DFT results

- rock-salt ScS (Fm-3m): r²SCAN density of states within about 0.2 eV of the Fermi level 0.516 states/eV per atom, mean Fermi velocity 7.482 10⁵ m/s, shear modulus (Hill average) 59.13 GPa, Young's modulus (Hill average) 149.8 GPa, elastic constant C11 254.1 GPa, elastic constant C12 33.52 GPa
- RhPtAgAl3 (P4mm), on the lattice of RhPtNiAl3: GGA-PBE density of states within about 0.2 eV of the Fermi level 0.361 states/eV per atom
- Cu (copper) (Fm-3m): LDA density of states within about 0.2 eV of the Fermi level 0.287 states/eV per atom, mean Fermi velocity 11.20 10⁵ m/s, shear modulus (Hill average) 62.48 GPa, Young's modulus (Hill average) 168.4 GPa, elastic constant C11 226.7 GPa, elastic constant C12 162.4 GPa; vs observed: shear modulus = 48.3 GPa (293 K, isotropic aggregate), Young's modulus = 117 GPa (hard temper), C11 = 169 GPa (cubic, single crystal, 298 K, adiabatic), C12 = 122.1 GPa (fcc)
- LaNi (Cmcm): r²SCAN density of states within about 0.2 eV of the Fermi level 0.819 states/eV per atom, mean Fermi velocity 4.033 10⁵ m/s, Drude plasma energy (mean over directions) 4.560 eV, resistivity times mean free path, ρλ (mean over directions) 11.66 10⁻¹⁶ Ω m²
- BaCd2Sb2 (P-3m1): GGA-PBEsol (remark: doubtful) density of states within about 0.2 eV of the Fermi level 0.034 states/eV per atom
- NbSiC2 (P-4m2): LDA density of states within about 0.2 eV of the Fermi level 0.617 states/eV per atom, mean Fermi velocity 3.557 10⁵ m/s, shear modulus (Hill average) 49.73 GPa, Young's modulus (Hill average) 138.1 GPa, elastic constant C11 357.0 GPa, elastic constant C12 91.24 GPa
- HfNi2 (Fd-3m), at the lattice parameters of YNi2: GGA-PBEsol density of states within about 0.2 eV of the Fermi level 0.646 states/eV per atom, shear modulus (Hill average) 59.60 GPa, Young's modulus (Hill average) 153.6 GPa, elastic constant C11 196.8 GPa, elastic constant C12 83.09 GPa, elastic constant C44 61.50 GPa
- AuPd2In (P-3m1), on the lattice of AuAg2In: GGA-PBEsol density of states within about 0.2 eV of the Fermi level 0.525 states/eV per atom
- NbSiC (P4/nmm): revPBE density of states within about 0.2 eV of the Fermi level 0.486 states/eV per atom
- AgInSn (R3m): r²SCAN density of states within about 0.2 eV of the Fermi level 0.424 states/eV per atom, mean Fermi velocity 10.62 10⁵ m/s
- TiMo3 (P4/mmm): GGA-PBE density of states within about 0.2 eV of the Fermi level 0.806 states/eV per atom, mean Fermi velocity 5.376 10⁵ m/s
- fcc palladium, at p = 8 GPa: WC density of states within about 0.2 eV of the Fermi level 2.048 states/eV per atom, mean Fermi velocity 3.098 10⁵ m/s, Drude plasma energy (mean over directions) 7.743 eV, resistivity times mean free path, ρλ (mean over directions) 3.936 10⁻¹⁶ Ω m²; vs observed: Pd (Fm-3m) at ambient pressure: plasma energy = 5.46 eV (Drude fit by eye to infrared optical constants)
- RuCu2Al (Fm-3m), at the lattice parameters of ZrCu2Al: PW91 density of states within about 0.2 eV of the Fermi level 0.738 states/eV per atom, mean Fermi velocity 3.298 10⁵ m/s
- ZrW3N4 (Pm-3m): r²SCAN (remark: doubtful) density of states within about 0.2 eV of the Fermi level 0.551 states/eV per atom
- NaAu2 (P6/mmm): PBE+D3 density of states within about 0.2 eV of the Fermi level 0.239 states/eV per atom, mean Fermi velocity 12.81 10⁵ m/s
- LiGa (Fd-3m), ε_biax = -3% in the (001) plane: GGA-PBEsol (remark: doubtful) density of states within about 0.2 eV of the Fermi level 0.146 states/eV per atom, Drude plasma energy (mean over directions) 3.339 eV, Drude plasma energy (in the basal plane) 3.145 eV, resistivity times mean free path, ρλ (in the basal plane) 37.97 10⁻¹⁶ Ω m²
- TiWC (R3m): r²SCAN density of states within about 0.2 eV of the Fermi level 0.651 states/eV per atom, mean Fermi velocity 2.615 10⁵ m/s
- Lu (P63/mmc), -2% uniaxial strain along [0001]: GGA-PBE density of states within about 0.2 eV of the Fermi level 1.615 states/eV per atom, mean Fermi velocity 3.230 10⁵ m/s, energy relative to the unstrained cell 3.298 meV/atom, uniaxial stress, positive in tension -1.894 GPa
- Al2Ti (Immm): LDA density of states within about 0.2 eV of the Fermi level 0.935 states/eV per atom, mean Fermi velocity 3.260 10⁵ m/s
- NiGa2 (P-3m1), on the lattice of NiAl2: GGA-PBE density of states within about 0.2 eV of the Fermi level 0.419 states/eV per atom
- Mg2La (Fd-3m): GGA-PBE density of states within about 0.2 eV of the Fermi level 0.907 states/eV per atom
- kotulskite (palladium monotelluride) (P63/mmc), ε_biax = +0.75% in the (0001) plane: GGA-PBE density of states within about 0.2 eV of the Fermi level 0.495 states/eV per atom, mean Fermi velocity 6.024 10⁵ m/s
- MoTaW2 (P4mm): r²SCAN density of states within about 0.2 eV of the Fermi level 0.395 states/eV per atom, mean Fermi velocity 7.625 10⁵ m/s, shear modulus (Hill average) 125.3 GPa, Young's modulus (Hill average) 326.9 GPa, elastic constant C11 482.8 GPa, elastic constant C12 178.3 GPa
- MgPdBi (F-43m): r²SCAN density of states within about 0.2 eV of the Fermi level 0.375 states/eV per atom, mean Fermi velocity 8.712 10⁵ m/s
- Mo3Ni (Pm-3m): r²SCAN density of states within about 0.2 eV of the Fermi level 0.777 states/eV per atom, mean Fermi velocity 5.478 10⁵ m/s
- AuCu3-type YPt3: GGA-PBEsol (remark: doubtful) density of states within about 0.2 eV of the Fermi level 0.711 states/eV per atom
- Ti2AlC MAX phase (P63/mmc), ε_biax = -1% in the (0001) plane: r²SCAN density of states within about 0.2 eV of the Fermi level 0.329 states/eV per atom, energy relative to the unstrained cell 3.243 meV/atom, mean in-plane stress, positive in tension -3.763 GPa
- rutile ruthenium(IV) oxide, ε_biax = +3% in the (001) plane: PW91 density of states within about 0.2 eV of the Fermi level 0.729 states/eV per atom
- RuPtAgTa (F-43m): r²SCAN (remark: doubtful) density of states within about 0.2 eV of the Fermi level 0.183 states/eV per atom
- LiTlGe (F-43m): SCAN density of states within about 0.2 eV of the Fermi level 0.113 states/eV per atom
- B2 LaAg: r²SCAN density of states within about 0.2 eV of the Fermi level 0.857 states/eV per atom, mean Fermi velocity 5.283 10⁵ m/s, Drude plasma energy (mean over directions) 5.062 eV, resistivity times mean free path, ρλ (mean over directions) 12.29 10⁻¹⁶ Ω m²
- CsTiBr3 (P63/mmc): LDA density of states within about 0.2 eV of the Fermi level 0.583 states/eV per atom